{"formula": "C20H20AsF6O4S12", "sg": "P-1", "case": "at a pressure of 4 GPa", "observed": "C20H20AsF6O4S12 (P-1) at ambient pressure: volume = 12.47 Å³/atom (293 K, diffraction)", "xc": "r2SCAN+D3(BJ)", "mean atomic volume [Å³ per atom]": 10.0}
{"formula": "Ca3CdO", "sg": "Pm-3m", "xc": "r²SCAN", "mean atomic volume [Å³ per atom]": 23.1}
{"formula": "Mg4Ta2O9", "sg": "P321", "observed": "Mg4Ta2O9 (P-3c1): volume = 10.82 Å³/atom (diffraction)", "xc": "GGA-PBEsol", "mean atomic volume [Å³ per atom]": 11.2}
{"formula": "Pb4GeS2Se3", "sg": "R-3m", "xc": "PET-OMat-S (machine-learned potential)", "mean atomic volume [Å³ per atom]": 27.3}
{"formula": "Zr2Co2Cu", "sg": "Immm", "xc": "PET-OMat-S (machine-learned potential)", "mean atomic volume [Å³ per atom]": 15.4}
{"formula": "MgRuCo2C", "sg": "P4/mmm", "case": "+1.5% (001) biaxial strain", "xc": "LDA", "remark": "doubtful", "mean atomic volume [Å³ per atom]": 11.2}
{"formula": "Ti2NbCu6", "sg": "P6/mmm", "case": "at a pressure of 4.5 GPa", "xc": "SCAN+rVV10", "mean atomic volume [Å³ per atom]": 12.6}
{"formula": "HfO2", "sg": "Pbcn", "observed": "HfO2 (P21/c): volume = 11.53 Å³/atom (diffraction)", "xc": "SevenNet-0 (machine-learned potential)", "mean atomic volume [Å³ per atom]": 12.4}
{"formula": "GePb8C3", "sg": "P3m1", "xc": "mBEEF", "mean atomic volume [Å³ per atom]": 27.2}
{"formula": "Mn2CuNiSe4", "sg": "P-42m", "xc": "MACE-MPA-0 (machine-learned potential)", "mean atomic volume [Å³ per atom]": 22.0}
{"formula": "KMnBiCl6", "sg": "P312", "case": "↑↓↑↓ spin stacking of (0001) planes", "xc": "r²SCAN", "mean atomic volume [Å³ per atom]": 30.3}
{"formula": "ordered Rb0.5Li1.5S", "sg": "C2/m", "case": "+1.5% (100) biaxial strain", "xc": "LDA", "mean atomic volume [Å³ per atom]": 19.5}
{"formula": "MnFe3P4", "sg": "Pmm2", "xc": "LDA", "mean atomic volume [Å³ per atom]": 10.7}
{"formula": "ordered GaTe0.5S0.5", "sg": "P4/mmm", "xc": "r²SCAN", "mean atomic volume [Å³ per atom]": 21.8}
{"formula": "Mg2As2O7", "sg": "P-1", "observed": "Mg2As2O7 (C2/m): volume = 11.77 Å³/atom (diffraction)", "xc": "SevenNet-0+D3(BJ) (machine-learned potential)", "mean atomic volume [Å³ per atom]": 12.1}
{"formula": "Hf2Zr6ON", "sg": "P4/mmm", "case": "33% unlike-species pairs, P4/mmm ordering", "xc": "SevenNet-l3i5 (machine-learned potential)", "mean atomic volume [Å³ per atom]": 19.3}